{"compound": "TeO2 (tellurium dioxide)", "space_group": "No. 43", "method": "DFT (r2SCAN)", "volume [A^3/atom]": 16.0, "experiment": "TeO2 (P41212): volume = 14.66 Å³/atom (diffraction)"}
{"compound": "ordered AlSb0.5As0.5", "space_group": "No. 115", "method": "DFT (r2SCAN)", "volume [A^3/atom]": 26.0}
{"compound": "MgBa3N", "space_group": "No. 221", "method": "hybrid DFT (HSE06)", "volume [A^3/atom]": 36.5}
{"compound": "ordered Ta0.2Nb0.8N", "space_group": "No. 187", "method": "HISS", "volume [A^3/atom]": 10.6}